compound	space group	system	functional	remark	result	experiment
tetragonal Mg2Rh	#139	-	PBEsol	-	E_form -0.4 eV/atom	-
orthorhombic Fr3KBr3Cl	#38	-	PET-MAD-S 1.6+D3(BJ) (machine-learned potential)	doubtful: it relaxed to a cell whose proportions differ from the given one's by over 8%	atomic volume 45 Å³ per atom	-
trigonal Sc2Zn2O5(10-10) slab	#164	d_slab = 11.0 Å	HSE06	-	calculated band-gap energy 3.5 eV	-
monoclinic LiBaGaP2(100) slab	#12	d_slab = 16.2 Å	LDA	doubtful: it includes the strain energy of another functional's geometry	surface formation energy 1.0 J/m2	-
tetragonal PdCoIn4	#123	-	PBEsol	-	calculated band-gap energy 0.0 eV	-
silicon disulfide	-	(010)-oriented film, approximately 12 Å thick	PBEsol	-	E_vac − E_VBM 6.6 eV	-
CaPt4Au8	C2/m	-	vdW-DF-cx	-	DOS within ~0.4 eV of E_F 0.477 states/eV per atom	-
orthorhombic Mg2Pd5Al	#55	lead on the magnesium site (PbMg), substituted fraction x = 1/8	r2SCAN	-	DOS within ~0.4 eV of E_F 0.229 states/eV per atom	-
B20 RuGe	-	manganese on the ruthenium site (MnRu), substituted fraction x = 1/16	PBEsol0	-	calculated largest E_g near the Fermi energy 1.007 eV; calculated energy gap between occupied and unoccupied states 1.007 eV; cell spin magnetic moment 5 Bohr magnetons; largest local magnetic moment (spin contribution) 4.096 Bohr magnetons	undoped RuGe (B20 cubic, P213): band gap 0.15 eV (ceramic, electrical resistivity)
chalcopyrite ZnSiAs2	I-42d	Ru substituting for Si, 1 in 8	r2SCAN	-	lattice constant a 5.605 Å; cell parameter along the c axis 10.94 Å; average distance from the dopant site to its 4 nearest neighbors 2.359 Å; volumetric strain based on volume per atom 0.047 %	-
monoclinic Cd2ZnTe3	#5	bismuth on the cadmium site (BiCd) (site 1 of 3), doped with 12.5% bismuth	LDA	-	calculated largest E_g near the Fermi energy 0.783 eV; calculated energy gap between occupied and unoccupied states 0.000 eV	-
rhombohedral FeNi6(10-11) slab	#148	d_slab = 12.3 Å	r2SCAN+rVV10	-	magnetic moment 1.1 μ_B/atom	-
LiAgSc2Se4	I-4	-	PET-OMAD-S (machine-learned potential)	-	compression modulus 40 GPa	-
CaScAuTe3	P21/m	(110) surface, 10.9 Å film	PBEsol	-	EA 3.8 eV	-
Mn3Rh2Pt	P-3m1	-	vdW-DF2	-	DOS within ~0.4 eV of E_F 0.598 states/eV per atom; spin polarization ratio near the Fermi energy 56.78 %; largest local magnetic moment (spin contribution) 3.769 Bohr magnetons	-
V2CS2	R-3m	Se substituting for S, 1 in 14	r2SCAN+D3(BJ)	-	ΔE_sub 0.4 eV	-